Simulation summary

crystal & symmetry & case & functional & remark & result & measured \\
\hline
Cu1 Mg1 Rh1 Zr1 & P$\bar{4}$2m & - & DFT (LDA) & doubtful: it includes the strain energy of another functional's geometry & E$_{form}$ -0.38 eV atom⁻¹ & - \\
Au6 In1 Sn1 & Cmmm & - & DFT (r2SCAN) & - & electronic density of states near the Fermi level (within about 0.4 eV) 0.328 states/eV per atom; energy per atom referenced to the I4/mmm atomic arrangement 1.186 meV per atom & - \\
Ga2 N1 P1 & Pmn2$_1$ & - & SOGGA11 & - & Debye temperature from elastic constants 448.4 K & - \\
Fe2 Ge3 Sc2 & Cmcm & - & hybrid DFT (HSE06) & - & magnetic moment 0.79 μB/atom & - \\
Sc2SbS & R-3m & - & hybrid DFT (HSE06) & - & bulk modulus B 86 GPa & - \\
Co1 Cu3 Mg2 O6 & Pm & up-up-down spin configuration & hybrid DFT (HSE06) & doubtful: the run may have ended in a false, metastable or unconverged electronic or spin state & magnetic moment 0.11 μB/atom & - \\
Ag2 Al1 Ba1 Se4 & I$\bar{4}$2m & - & MS0 & - & volume 26.1 Å^3/atom & - \\
ThMn12-type LaFe$_{12}$ & - & - & SOGGA & - & magnetic moment 2.10 μB/atom & - \\
Zr2CoAu3 & P4mm & - & DFT (PBEsol) & - & magnetic moment 0.11 μB/atom & - \\
Ba1 Sb2 Zn1 & P4/nmm & +2.4% biaxial strain in (001), no Poisson relaxation & r2SCAN+SOC & - & total energy per atom referenced to zero strain 11.34 meV per atom; average of the two in-plane principal stresses (tension taken as positive) 2.364 GPa & - \\
Al2 As1 B1 Sb2 & P3m1 & - & DFT (PBEsol) & - & c$_{44}$ 25.93 GPa; Poisson's ratio from the Hill-averaged bulk and shear moduli 0.328; theoretical Vickers hardness (H$_v$, empirical model) 3.548 GPa; polycrystalline longitudinal elastic wave velocity v$_l$ 4.545 km s⁻¹; polycrystalline transverse sound velocity 2.299 km s⁻¹; Debye temperature from elastic constants 266.6 K & - \\
Ti2Sb & P63/mmc & - & DFT (PBEsol) & - & electronic density of states near the Fermi level (within about 0.2 eV) 1.283 states/eV per atom & - \\
Hf1 Ni3 Pd1 Sb4 Zr2 & Pm & - & DFT (PBEsol) & - & electronic density of states near the Fermi level (within about 0.4 eV) 0.494 states/eV per atom & - \\
Al6 As1 P5 & Cm & uniaxial strain ε = +1% along [001] & LAK & - & electron effective mass 0.35 m_e & - \\
Ag2PdAl3 & P3m1 & - & EAM (force field) & doubtful: it relaxed to a cell whose proportions differ from the given one's by over 8% & volume 16.5 Å^3/atom & - \\
Al7 Ir4 Ni1 Rh2 & C2/m & - & DFT (r2SCAN) & - & electronic density of states near the Fermi level (within about 0.4 eV) 0.340 states/eV per atom & - \\
MgAg2TiSe4 & I-4 & - & hybrid DFT (HSE06) & - & a 6.037 Å; unit-cell parameter c 11.56 Å; D$_{calc}$ 4.762 g/cm^3; average nearest-neighbor distance 2.488 Å & - \\
Cl3 I1 & P$\bar{1}$ & under 1.5 GPa & r2SCAN+D3(BJ) & - & volume 27.1 Å^3/atom & Cl3 I1 (P-1) at ambient pressure: volume 30.47 Å³/atom (diffraction) \\
Fe4 S1 Sb4 Se3 & P1 & under 10 GPa & hybrid DFT (HSE06) & - & theoretical band gap 1.27 eV & - \\
MnFeCo3Ni3 & P4mm & +3.6% biaxial strain in the (001) plane & DFT (LDA) & - & magnetic moment 1.27 μB/atom & - \\
Co1 Ni8 Pt2 & C2/m & - & hybrid DFT (HSE06) & doubtful: it includes the strain energy of another functional's geometry & E$_{form}$ -0.14 eV atom⁻¹ & - \\
Ta3PbC & Cmcm & - & DFT (PBEsol) & without LO-TO splitting & highest phonon wavenumber at q = 0 (without LO–TO splitting) 747 cm^-1 & - \\
Cd1 Pb3 Se8 Zn4 & P3m1 & - & r2SCAN+rVV10 & doubtful: the gap is so narrow that the bands may be inverted & electron effective mass 0.94 m_e & - \\
Co1 Fe4 Pt3 & C2/m & - & hybrid DFT (HSE06) & doubtful: it includes the strain energy of another functional's geometry & E$_{form}$ -0.31 eV atom⁻¹ & - \\